Simulation summary

When LiSi2N3 (Cmc21) is calculated with r2SCAN+rVV10, the formation energy is -1.37 eV/atom.

When NaRhSe2 (P-3m1) is calculated with r2SCAN+rVV10, the formation energy is -0.84 eV/atom.

We ran r2SCAN+rVV10 on δ-SrSiO3 and found that its formation energy is -3.30 eV/atom. Experimentally, SrSiO3 (C2/c) has a formation enthalpy of -1633 kJ/mol, or -3.386 eV/atom (298 K, Kubaschewski's thermochemical tables).

When LaNiSi3 (I4mm) is calculated with DFT-r2SCAN, the formation energy is -0.67 eV/atom.

When MnAs2O6 (P-31m) is calculated with DFT-r2SCAN, the formation energy is -1.53 eV/atom.

We ran HSE06+D3 on LaGaSe2 (Pmc21) and found that its formation energy is -1.65 eV/atom.

When palmierite-type Ba3V2O8 is calculated with r2SCAN+U, the formation energy is -3.08 eV/atom.

We ran DFT-r2SCAN on TbZnGe (P63/mmc) and found that its formation energy is -0.80 eV/atom.

We ran r2SCAN+rVV10 on rock-salt NbC (Fm-3m) (no spin) and found that its formation energy is -0.67 eV/atom. When NbC (fcc, Fm-3m) is measured, the formation enthalpy is -140.6 kJ/mol, or -0.7286 eV/atom (298 K).

We ran r2SCAN+U+rVV10 on MnSn2O6 (Pbcn) and found that its formation energy is -1.91 eV/atom.

When Nb3SbTe3 (P63/m) is calculated with r2SCAN+rVV10, the formation energy is -0.50 eV/atom.

We ran r2SCAN+rVV10 on K5P3O10 (C2/c) and found that its formation energy is -2.48 eV/atom.

When YInTe3 (R3m) is calculated with DFT-r2SCAN, the formation energy is -1.06 eV/atom.

We ran r2SCAN+rVV10 on Ba5(PO4)3F (P63/m) and found that its formation energy is -3.28 eV/atom.

We ran DFT-r2SCAN on Ba3MoN3 (R-3) and found that its formation energy is -0.87 eV/atom.

When KPd3Te4 (Fmm2) is calculated with r2SCAN+rVV10, the formation energy is -0.46 eV/atom.

When Bi2OSe2 (P4/nmm) is calculated with vdW-DF-cx, the formation energy is -0.68 eV/atom.

We ran DFT-HSE06 on Ba2Cu(AsO4)2 (C2/m) and found that its formation energy is -1.96 eV/atom.

We ran DFT-HSE06 on Rb2CaP2O6 (R-3m) and found that its formation energy is -2.52 eV/atom.

When InSb-I is calculated with DFT-r2SCAN, the formation energy is -0.25 eV/atom. In experiments on it, the formation enthalpy is -30.5 kJ/mol (298.15 K).

We ran HSEsol on Al3BC (P63cm) and found that its formation energy is -0.17 eV/atom.

When ordered Hg0.5Cd0.5Te0.5Se0.5 (I212121) is calculated with r2SCAN+rVV10, the formation energy is -0.40 eV/atom.

We ran DFT-HSE06 on La2B4O9 (P-1) and found that its formation energy is -3.00 eV/atom.

When calcite-type ScBO3 (R-3c) is calculated with DFT-HSE06, the formation energy is -3.18 eV/atom.